HSE06 hybrid DFT predicts that orthorhombic IrMo2Ni (space group No. 65) (remark: doubtful: it includes the strain energy of another functional's geometry) has an enthalpy of formation of -0.07 eV per atom.
HSE06+D3(BJ) gives Au3SF2 (space group Immm) (+1.6% uniaxial strain along [100]) a softest optical mode frequency at q = 0 (negative if unstable) of -97.87 1/cm.
r2SCAN+D3(BJ)-ATM gives orthorhombic HgSeTe3Zn3 (space group No. 25) (strained +2.25% in shear between [100] and [010]) an elastic strain energy of 0.627 meV per atom and a shear stress τ of 0.317 GPa.
HSE06 hybrid DFT gives monoclinic CHf2NTi2 (space group No. 6) an electronic density of states near the Fermi level (within about 0.2 eV) of 0.380 states/eV per atom.
r2SCAN meta-GGA predicts that LiAgMoO4 (space group I-4) has a static dielectric constant of 6.0.
SevenNet-l3i5+D3(BJ) (machine-learned potential) gives rhombohedral InO6YZn3 (space group No. 160) (remark: without LO-TO splitting) a highest optical phonon frequency at Γ of 696 1/cm.
HSE06+D3(BJ) gives triclinic AuF6O2 (space group No. 2) (remark: without LO-TO splitting) a highest optical phonon frequency at Γ of 2007 1/cm.
PET-OMAD-S (machine-learned potential) gives tetragonal cadmium silicon phosphide (CdSiP2) (space group No. 122) (remark: without LO-TO splitting) a highest optical phonon frequency at Γ of 473 1/cm.
DFT (PBEsol) predicts that rhombohedral HgSeTe4Zn4 (space group No. 160) has a cell volume per atom of 28.0 Å³ per atom.
DFT (PBEsol) predicts that monoclinic BrCl2HK4 (space group No. 10) has a bulk modulus of 16 GPa.
HISS predicts that rhombohedral AuCl6Cu (space group No. 148) has an electron effective mass m* of 0.94 m_e.
rev-vdW-DF2 gives tetragonal HfNbRu4Ti2 (space group No. 123) an enthalpy of formation of -0.62 eV per atom.
DFT (PBEsol) predicts that tetragonal Al3As2InP2 (space group No. 115) (-1% [110] uniaxial strain) has a softest optical mode frequency at q = 0 (negative if unstable) of 56.19 1/cm, an average lattice thermal conductivity at 300 K of 15.88 W/m·K, a κph(300 K) perpendicular to the c axis of 19.02 W/m·K, a κL along the c axis at 300 K of 9.599 W/m·K and a mean κ_lat of the monoisotopic crystal at T = 300 K of 15.89 W/m·K.
MGGAC gives trigonal As2CaCu2La (space group No. 164) (remark: doubtful: the average over energy may be far from the value at the Fermi level itself, and can even change the other way) an electronic density of states near the Fermi level (within about 0.2 eV) of 0.308 states/eV per atom.
DFT (PBEsol) gives orthorhombic K2Li2Te4Ti (space group No. 21) (remark: doubtful) an electron effective mass m* of 1.23 m_e.
AM05 gives orthorhombic AlCuPtRh (space group No. 47) an enthalpy of formation of -0.61 eV per atom.
DFT (PBEsol) predicts that rhombohedral Be2Mg2Se3Te (space group No. 160) (-2% [1-100] uniaxial strain) (remark: without LO-TO splitting) has a highest optical phonon frequency at Γ of 546 1/cm.
r2SCAN meta-GGA gives cubic CuMgScZn (space group No. 216) an electron-phonon resistivity at 300 K of 14.7 uOhm cm.
r2SCAN meta-GGA predicts that tetragonal Ag2GaTi3 (space group No. 123) has a basal-plane ρe-ph at 300 K of 23.72 uOhm cm, a c-axis electron-phonon resistivity at 300 K of 95.48 uOhm cm, an electron-phonon mass enhancement parameter λ of 0.637 and a conduction-electron mean free path at 300 K of 3.504 nm.
DFT (PBEsol) gives trigonal AlAsGa2P2 (space group No. 164) (1.5 GPa) a relative change in volume ΔV/V0 of -1.524 %.
r2SCAN meta-GGA gives rhombohedral As5Au3In2 (space group No. 160) an electronic density of states near the Fermi level (within about 0.2 eV) of 0.532 states/eV per atom.
HSE06+D3 predicts that hexagonal Br2HY (space group No. 194) ((0001) biaxial strain, ε = +2.4%) has a calculated bandgap energy of 4.59 eV.
r2SCAN+D3(BJ)-ATM gives SrCa3Rh4Sn4 (space group I4mm) an enthalpy of formation of -0.73 eV per atom.
DFT (PBEsol) gives monoclinic C3GeSi2 (space group No. 8) a cell volume per atom of 11.2 Å³ per atom.
r2SCAN meta-GGA predicts that trigonal CaCl6CsSb (space group No. 149) has a softest optical mode frequency at q = 0 (negative if unstable) of 29.38 1/cm, an average high-frequency dielectric constant of 2.711, a polarization-averaged long-wavelength refractive index of 1.646 and a birefringence (ne − no) of -0.106.
vdW-DF2 gives LaNi2Ga (space group R-3m) an enthalpy of formation of -0.53 eV per atom.
MS0 predicts that monoclinic GeMg2O8SnZn2 (space group No. 12) (remark: doubtful: it includes the strain energy of another functional's geometry) has an enthalpy of formation of -2.08 eV per atom.
SOGGA11 gives cubic Co3CuN (space group No. 221) an enthalpy of formation of -0.09 eV per atom.
r2SCAN meta-GGA predicts that orthorhombic CuNi3Ti4 (space group No. 47) has a mass density of 6.600 g/cm3, an average nearest-neighbor distance ⟨dNN⟩ of 2.568 angstrom, an a-axis length of 3.024 angstrom, a lattice constant b of 4.238 angstrom, a lattice constant c of 8.463 angstrom and a mean bond length between the Ni site and its 8 nearest neighbours of 2.596 angstrom.
SCAN+rVV10 predicts that rhombohedral Ge4N8PbSi (space group No. 160) has an enthalpy of formation of 0.06 eV per atom.
rev-vdW-DF2 gives α-tungsten hexachloride (2 GPa) (remark: without LO-TO splitting) a highest optical phonon frequency at Γ of 408 1/cm. When WCl6 (R-3) at ambient pressure is measured, the highest zone-centre phonon is 409 cm⁻¹ (powder, 295 K, FT-Raman).
r2SCAN meta-GGA gives orthorhombic Au3Ba2Ga (space group No. 25) a softest optical mode frequency at q = 0 (negative if unstable) of 48.06 1/cm.